Simulation summary

FeRuBi₂O₆ (R3, #146), biaxially strained by +2% in the (0001) plane | PET-OMat-S (machine-learned potential) | atomic volume: 13.4 Å³/atom
rock salt barium selenide, biaxially strained by +1.6% in the (001) plane | GGA-PBE | atomic volume: 38.1 Å³/atom; vs lab value: unstrained BaSe (Fm-3m): volume 35.94 Å³/atom (diffraction)
PtBaAs (P2₁3, #198) | PET-OMat-S (machine-learned potential) | atomic volume: 26.6 Å³/atom
ordered W₀.₂₅Mo₀.₇₅C (Pmm2, #25), biaxially strained by +1.6% in the (001) plane | r²SCAN | atomic volume: 10.6 Å³/atom
CrHfN₂ (P3̄m1, #164) | GGA-PBEsol | atomic volume: 10.3 Å³/atom
zinc blende aluminum antimonide | GGA-PBEsol | atomic volume: 29.2 Å³/atom; vs lab value: volume 28.86 Å³/atom (diffraction)
Pb2OF5 (C2/m) | GGA-PBEsol | atomic volume: 16.0 Å³/atom
zinc-blende GaAs (F-43m) | r²SCAN | atomic volume: 22.9 Å³/atom; vs lab value: volume 22.59 Å³/atom (diffraction)
W₃TaTi₄C₄ (Cm, #8) | r²SCAN | atomic volume: 12.8 Å³/atom
double perovskite Ba2NiMoO6 (Fm-3m), at 4 GPa | SevenNet-0 (machine-learned potential) | atomic volume: 13.2 Å³/atom; vs lab value: Ba2NiMoO6 (Fm-3m) at ambient pressure: volume 13.03 Å³/atom (diffraction)
NiIr₂RuSi₈ (Cm, #8) | GGA-PBE | atomic volume: 15.0 Å³/atom
PtNi (R3̄m, #166) | AM05 | atomic volume: 12.9 Å³/atom
güggenite (Cu₂MgO₃), biaxially strained by +3% in the (001) plane | CHGNet 0.3.0 (machine-learned potential) | atomic volume: 10.7 Å³/atom; vs lab value: unstrained Cu2MgO3 (Pmmn): volume 9.94 Å³/atom (diffraction)
antiperovskite AlTi₃N, at 6 GPa | GGA-PBEsol | atomic volume: 13.2 Å³/atom
B3 beryllium sulfide, -0.75% [001] uniaxial strain | LDA | atomic volume: 13.7 Å³/atom
Mg₂Cd₂S₃Te (Pmmm, #47), at 4 GPa | r2SCAN+D4 | atomic volume: 20.1 Å³/atom
TaTiO₄ (Cmmm, #65) | GGA-PBEsol | atomic volume: 11.1 Å³/atom
CaGa2As2 (R-3m), +2% uniaxial strain along [11-20] | r²SCAN | atomic volume: 23.3 Å³/atom
GaIn₂HgMg₂ (Pm, #6) | GGA-PBEsol | atomic volume: 21.8 Å³/atom
hcp iron (P6₃/mmc, #194) | EAM (force field) | atomic volume: 11.9 Å³/atom; vs lab value: Fe (Im-3m): volume 11.76 Å³/atom (298 K, diffraction)
CuAuCs₆O₂ (P6̄m2, #187), biaxially strained by +1% in the (0001) plane | MACE-MPA-0 (machine-learned potential) | atomic volume: 40.1 Å³/atom
BC8 silicon | SCC-DFTB (tight binding) | atomic volume: 18.5 Å³/atom; vs lab value: volume 18.26 Å³/atom (diffraction)
FeSi-type RuSi (P213), -3% uniaxial strain along [111] | GGA-PBE | atomic volume: 13.1 Å³/atom
SnGe3SSe3 (Pm) | rev-vdW-DF2 | atomic volume: 23.8 Å³/atom